First-principles data

Calculations on PbFCl-type BiOBr (+1.5% axial strain in the [100] direction) with optB88-vdW (remark: doubtful) yield a hole mass (harmonic mean over directions) of 1.307 m_e.
With rSCAN, we obtain for AlGa2As3 in P3m1 ((0001) biaxial strain, ε = -1.5%) a mean electron effective mass of 0.08 electron masses.
With r²SCAN, we obtain for NbVC in P3m1 a density of states within about 0.2 eV of the Fermi level of 0.403 states/eV per atom and a mean Fermi velocity of 2.630 10⁵ m/s.
Calculations on TiSnBa2O6 in P4/mmm (initialized in the P4/mmm phase) with GGA-PBE yield a formation energy of -2.63 eV per atom.
Calculations on NbTaAsP in Cm (+2.4% axial strain in the [010] direction) with r²SCAN yield a longest distance from P to its first shell of neighbours of 2.576 Å and a mean transverse strain of -0.813 %.
With GGA-PBE, we obtain for ZrNb2TiSi4 in Pmm2 (at 5 GPa) a volume of 15.6 Å³ per atom.
Calculations on Ge3Sn3N8 in R3 with PET-OMAD-S (machine-learned potential) yield an elastic constant C44 of 49.95 GPa, a Poisson's ratio (Hill average) of 0.323, a Vickers hardness (empirical estimate) of 7.713 GPa, a longitudinal speed of sound in a polycrystal of 5.602 km/s, a transverse speed of sound in a polycrystal of 2.864 km/s and an elastic Debye temperature of 405.6 K.
Calculations on MoO3 in Cmcm (at 2 GPa) with DFT-LDA yield a volume of 11.5 Å³ per atom. Experiment gives MoO3 (Pnma) at ambient pressure a volume of 12.69 Å³/atom (diffraction).
Calculations on Cd2SSe in Cm with DFT-LDA yield a computed band gap of 0.56 eV.
With GGA-PBE, we obtain for HgNaSb in P63/mmc (remark: doubtful: the smearing may have much effect on the result) a shear modulus (Hill average) of 9.33 GPa, a Young's modulus (Hill average) of 24.72 GPa, an elastic constant C11 of 74.45 GPa, an elastic constant C12 of 43.75 GPa, a Poisson's ratio (Hill average) of 0.324 and a longitudinal speed of sound in a polycrystal of 2.397 km/s.
Calculations on Cu2NbTi in Pmm2 (at p = 4 GPa) with GGA-PBE yield a lattice constant a of 2.708 Å, a lattice constant b of 4.618 Å, a lattice constant c of 4.639 Å, a density of 7.668 g/cm³, a mean distance to the nearest neighbour of 2.672 Å and a shortest distance from Nb to its first shell of neighbours of 2.677 Å.
With mBJ, we obtain for NiO in R-3m (+3% axial strain in the [11-20] direction) a net magnetic moment of 0.00 μB per atom.
Calculations on Al2GaInO6 in R3 with GGA-PBE yield a hole mass (harmonic mean over directions) of 1.899 m_e.
Calculations on MoW2N3 in P3m1 ((0001) biaxial strain, ε = -1%) with GGA-PBE yield a computed band gap of 0.00 eV.
Calculations on ScGe2BiSe5 in P3m1 ((0001) biaxial strain, ε = +2%) with rev-vdW-DF2 yield an energy relative to the unstrained cell of 4.283 meV/atom and a mean in-plane stress, positive in tension of 1.376 GPa.
Calculations on GeSb2Se4 in R-3m (sheared by +3.38% between the [11-20] and [0001] axes) with GGA-PBEsol yield a computed band gap of 0.00 eV.
Calculations on V2O5 in I4/mmm with LAK yield a density of states within about 0.2 eV of the Fermi level of 0.227 states/eV per atom.
Calculations on In2PAs in P-4m2 (sheared by +1.2% between the [110] and [001] axes) with PET-OMAD-S (machine-learned potential) (remark: without LO-TO splitting) yield a highest zone-center phonon frequency of 298 cm⁻¹.
With DFT-LDA, we obtain for ReTe2 in P-3m1 (remark: doubtful: it includes the strain energy of another functional's geometry) a formation energy of 0.38 eV per atom.
With WC, we obtain for SnPbTe2 in P4/mmm a formation energy of -0.32 eV per atom.
With HSEsol, we obtain for a two-dimensional (2D) nanosheet of Sn4S5Se3 (uniaxially strained in-plane by -0.5%, normal to a shortest lattice vector) (remark: doubtful) an ionization potential of 6.64 eV.
Calculations on NiNa2P2O7 in C2/c with r²SCAN yield a largest spin moment on one atom of 1.710 μB.
Calculations on W2CuMgO8 in P2 with GGA-PBE yield a computed band gap of 1.04 eV.
Calculations on BaCaHf2O6 in P4mm (P4mm order with 33% unlike pairs) with DFT-LDA yield an energy relative to the I4mm order of 14.38 meV/atom.
Calculations on NbScO4 in P-4m2 with r²SCAN yield a formation energy of -3.23 eV per atom.
Calculations on matlockite-type BaFBr with GGA-PBEsol yield a static dielectric constant of 9.1.
Calculations on TiTaSi2 in P-6m2 with LDA (VWN) yield a computed band gap of 0.00 eV.
With GGA-PBE, we obtain for RuHfSr2O6 in P4/mmm (at p = 2.5 GPa) a volume of 13.1 Å³ per atom.
Calculations on Ga2PBr in R3m with PET-OMAD-S+D3(BJ) (machine-learned potential) yield a shear modulus (Hill average) of 16.76 GPa, a Young's modulus (Hill average) of 42.57 GPa, an elastic constant C11 of 80.01 GPa, an elastic constant C12 of 23.16 GPa, an elastic constant C13 of 10.22 GPa and an elastic constant C33 of 44.96 GPa.
With r²SCAN+rVV10, we obtain for MgGe2TiO5 in P3m1 (at 0.5 GPa) a volume of 13.8 Å³ per atom.
Calculations on TaBiC2 in P3m1 (at the lattice parameters of BiVC2) with rev-vdW-DF2 yield a computed band gap of 0.00 eV.
Calculations on Cd3SeTe2 in Imm2 with GGA-PBEsol yield a mean electron effective mass of 0.05 electron masses.